Computed values

According to r2SCAN+D3(BJ)-ATM, Ir substituting for Si (4-fold site) in BaSi4O9 (P-6c2) (1 in 8) has a theoretical maximum gap around the Fermi energy of 1.157 eV and a theoretical HOMO-LUMO gap of 1.157 eV.
At the DD-RSH-CAM level, 2H-CuAlO2 (P63/mmc) shows a theoretical maximum gap around the Fermi energy of 4.410 eV and a theoretical HOMO-LUMO gap of 4.410 eV.
According to LDA, Zn substituting for In in In2Al2AsSb3 (C2) (1 in 8) has a theoretical maximum gap around the Fermi energy of 0.348 eV and a theoretical HOMO-LUMO gap of 0.000 eV.
At the HSE06 level, a neutral oxygen interstitial (O(i)) in triclinic Y3PO3 (P-1) (28 atoms per supercell) shows a theoretical maximum gap around the Fermi energy of 2.158 eV and a theoretical HOMO-LUMO gap of 2.158 eV.
At the MS0 level, Zn substituting for Al (next to 1 As and 3 P) in Ga3Al3P5As (P2) (1 in 6) shows a theoretical maximum gap around the Fermi energy of 1.714 eV and a theoretical HOMO-LUMO gap of 0.000 eV.
At the r2SCAN+rVV10 level, Pb substituting for Ge in Be2Ge2PAs3 (C2) (1 in 8) shows a theoretical maximum gap around the Fermi energy of 0.631 eV and a theoretical HOMO-LUMO gap of 0.631 eV.
According to HISS, a neutral bismuth-on-tantalum antisite (BiTa) in orthorhombic BiTaO4 (Pnc2) (24 atoms per supercell) has a theoretical maximum gap around the Fermi energy of 2.797 eV and a theoretical HOMO-LUMO gap of 2.797 eV. In experiments on undoped BiTaO4 (phase not stated), the band gap is 2.7 eV.
According to HSE06, trigonal Ga2AlPAs2 (P3m1) has a theoretical maximum gap around the Fermi energy of 1.959 eV and a theoretical HOMO-LUMO gap of 1.959 eV.
At the HSE06 level, a neutral zinc vacancy defect (VZn) (site 1 of 3) in rhombohedral ordered Cd0.25Zn0.75Se (R3m) (32 atoms per supercell) (remark: doubtful: the moment doesn't fit the electron count, so bands are partly filled on this k-mesh) shows a theoretical maximum gap around the Fermi energy of 1.620 eV, a theoretical HOMO-LUMO gap of 0.000 eV, a net spin magnetic moment per cell of 1.399 μB and a maximum local spin moment of 0.279 μB. As measured, Cd0.25Zn0.75Se (alloy, F-43m) has a band gap of 2.46 eV (film, 15 K, photoluminescence).
According to PBEsol, lithium replacing mercury (LiHg) (site 2 of 2) in tetragonal Hg2GeSe4 (I-4) (site fraction 1/10) has a theoretical maximum gap around the Fermi energy of 0.438 eV and a theoretical HOMO-LUMO gap of 0.000 eV. When undoped Hg2GeSe4 (low-temperature tetragonal, I-4) is measured, the band gap is 1.17 eV.
At the HSE06 level, monoclinic PdGeSe3 (C2/m) shows a theoretical maximum gap around the Fermi energy of 1.649 eV and a theoretical HOMO-LUMO gap of 1.649 eV.
At the HSE06 level, mercury replacing indium (HgIn) in TlSe-type KInS2 (site fraction 1/8) shows a theoretical maximum gap around the Fermi energy of 3.048 eV and a theoretical HOMO-LUMO gap of 0.000 eV.
According to GW (G0W0 from r2SCAN), Ge substituting for Si in AgCuZnSiTe4 (I-4) (1 in 4) has a theoretical maximum gap around the Fermi energy of 0.455 eV and a theoretical HOMO-LUMO gap of 0.455 eV.
According to r2SCAN+rVV10, lead replacing antimony (PbSb) (11-fold site) in rhombohedral Ti2Ru3Sb2 (R3m) (site fraction 1/14) has a theoretical maximum gap around the Fermi energy of 0.503 eV and a theoretical HOMO-LUMO gap of 0.000 eV.
At the optB86b-vdW level, a neutral selenium vacancy defect (VSe) (site 1 of 3) in triclinic Tl2SiSe3 (P-1) (36 atoms per supercell) shows a theoretical maximum gap around the Fermi energy of 1.492 eV and a theoretical HOMO-LUMO gap of 1.492 eV. Experiment gives undoped Tl2SiSe3 (phase not stated) a band gap of 2.1 eV.
According to r2SCAN, trigonal K3YbV2O8 (P-3m1) has a theoretical maximum gap around the Fermi energy of 3.323 eV and a theoretical HOMO-LUMO gap of 0.000 eV.
At the PBEsol level, NiCN2 (Cmcm) shows a theoretical maximum gap around the Fermi energy of 0.290 eV and a theoretical HOMO-LUMO gap of 0.290 eV.
According to r2SCANh, neutral oxygen in an interstitial position (O(i)) in monoclinic MgPbSn4Se6 (P2/m) (24 atoms per supercell) has a theoretical maximum gap around the Fermi energy of 0.242 eV and a theoretical HOMO-LUMO gap of 0.242 eV.
At the PBE0 level, CuMnVO4 (Cmcm) (remark: not the ground state) shows a theoretical maximum gap around the Fermi energy of 2.914 eV, a theoretical HOMO-LUMO gap of 2.914 eV and a maximum local spin moment of 4.530 μB.
According to HISS, neutral helium in an interstitial position (He(i)) in monoclinic ZnInF5 (C2/c) (28 atoms per supercell) has a theoretical maximum gap around the Fermi energy of 6.764 eV and a theoretical HOMO-LUMO gap of 6.764 eV.
According to HSE06+D3(BJ), a neutral selenium vacancy defect (VSe) in trigonal In2Ga2SeTe3 (P3m1) (32 atoms per supercell) has a theoretical maximum gap around the Fermi energy of 0.518 eV and a theoretical HOMO-LUMO gap of 0.518 eV.
According to DD-r2SCANH, cubic MgZrIrAl (F-43m) has a theoretical maximum gap around the Fermi energy of 1.393 eV and a theoretical HOMO-LUMO gap of 1.393 eV.
At the HSE06+D3(BJ) level, a neutral gallium vacancy defect (VGa) (site 1 of 3) in monoclinic GaS (C2/m) (36 atoms per supercell) shows a theoretical maximum gap around the Fermi energy of 1.649 eV and a theoretical HOMO-LUMO gap of 0.000 eV. In experiments on undoped GaS (phase not stated), the band gap is 2.53 eV (single crystal, 298 K, indirect).
According to HSE06, a two-dimensional (2D) nanosheet of MnCr2O8 has a theoretical maximum gap around the Fermi energy of 2.962 eV, a theoretical HOMO-LUMO gap of 2.962 eV and a maximum local spin moment of 2.672 μB.